crystal & space group & case & theory & result & measured \\
\hline
CsTlHfF6 & P3m1, trigonal & - & r2SCAN meta-GGA & volume 18 A^3/atom & - \\
CaYScO4 & Imma, orthorhombic & - & DFT (PBE) & net magnetization 0.0 μ_B/atom & - \\
TlAlF6 & P4122 & - & PBE0 & formation energy per atom -2.8 eV per atom & - \\
Ba2MnTeO6 & Fm-3m, cubic & - & r2SCAN meta-GGA & largest atomic magnetic moment 4.13 μ_B; J_s 0.00 T; energy by which FM order is favored over the best competing order -52 meV per magnetic atom & ordered moment = 4.34 μB (for Mn, 2.1 K, neutron powder diffraction) \\
VO & C2/m, monoclinic & transition: Néel & PBE+U linear response & Curie-Weiss temperature from linear response -1547 K; spin-wave bandwidth (linear response) 291 meV; spin-wave speed c from linear-response exchange parameters 85.0 km/s & - \\
V2Mn4AlSi & P4/mmm, tetragonal & - & r2SCAN meta-GGA & bulk elastic modulus 115 GPa & - \\
KCu3O4 & P4/mmm, tetragonal & - & r²SCANh & volume 14 A^3/atom & - \\
Cs2LiBiF6 & Fm-3m, cubic & - & r2SCAN meta-GGA & formation energy per atom -2.9 eV per atom & - \\
CaBe2P2 & P-3m1, trigonal & - & r²SCAN+rVV10 & volume 16 A^3/atom & - \\
CsFePdF6 & Imma, orthorhombic & - & r2SCAN meta-GGA & theoretical E_g^dir 0.94 eV & - \\
wurtzite ZnS & P63mc & - & HSE06 with spin-orbit coupling & offset of the lowest direct bandgap above the fundamental bandgap (HSE06 hybrid functional with spin–orbit interaction) 0.00 eV; spin–orbit lowering of the HSE06 gap E_g 0.03 eV & - \\
Ba2LaTaO6 & R-3, rhombohedral & - & HSE06 hybrid DFT & theoretical E_gap 5.2 eV & - \\
Cu3Fe4ThO12 & Im-3, cubic & - & r2SCAN meta-GGA & volume 10 A^3/atom & - \\
Ti4SiC3 MAX phase & - & - & r2SCAN meta-GGA & mass per unit volume 4.59 g/cm3; energy relative to competing phases -2 meV/atom; cohesion energy 6.72 eV per atom; N(E_F) 0.35 per eV per atom & density = 4.59 g/cm³ (theoretical density from lattice parameters) \\
SrPdZrSe3 & Cmcm & - & optB86b-vdW & formation energy per atom -1.4 eV per atom & - \\
K4Cu3O6 & Cm, monoclinic & - & r2SCAN meta-GGA & volume 17 A^3/atom & - \\
CrN2 & P63/mmc, hexagonal & - & DFT (PBE) & net magnetization 0.0 μ_B/atom & - \\
KAtF4 & I4/mcm, tetragonal & - & PBE0 & net magnetization 0.0 μ_B/atom & - \\
LaMn2AsF4 & P3m1, trigonal & - & r²SCAN+U & largest atomic magnetic moment 4.04 μ_B; J_s 0.00 T; energy by which FM order is favored over the best competing order -33 meV per magnetic atom & - \\
Ca6MgNiSn & Immm, orthorhombic & - & r2SCAN meta-GGA & theoretical E_gap 0.0 eV & - \\
In2SnS4 & P3m1, trigonal & - & r2SCAN meta-GGA & formation energy per atom -0.6 eV per atom & - \\
Ga2HfF6 & R-3, rhombohedral & - & r²SCAN+rVV10 & volume 17 A^3/atom & - \\
HgSe6Br2 & C2/m, monoclinic & - & optB86b-vdW & formation energy per atom -0.1 eV per atom & - \\
KF·2H2O & P4mm, tetragonal & - & r²SCAN+rVV10 & volume 10 A^3/atom & - \\
HfGa4 & Cmcm, orthorhombic & - & DFT (PBE) & volume 18 A^3/atom & - \\
cubic K2SiF6 & Fm-3m, cubic & - & PBE0 & net magnetization 0.0 μ_B/atom & - \\
BaHg2Bi2 & P4/nmm, tetragonal & - & r2SCAN meta-GGA & net magnetization 0.0 μ_B/atom & - \\
CaMn2Sb2 & P-3m1, trigonal & transition: Néel & r²SCAN linear response & Curie-Weiss temperature from linear response -1260 K & - \\
Ba2CuWO6 & C2/c, monoclinic & - & a test of r²SCAN's magnetic order (no splitting calculated) & mean AM spin splitting at the HSE06 level 0.000 eV & - \\
NaFeAs & P4/nmm, tetragonal & - & r²SCAN+rVV10 & mass per unit volume 4.58 g/cm3; energy relative to competing phases -57 meV/atom; cohesion energy 3.43 eV per atom & - \\
LuTiVB6 & P6/mmm, hexagonal & - & r2SCAN meta-GGA & formation energy per atom -0.9 eV per atom & - \\
Ba2(SO3)(SO4) & P21/m, monoclinic & - & r²SCANh & net magnetization 0.0 μ_B/atom & - \\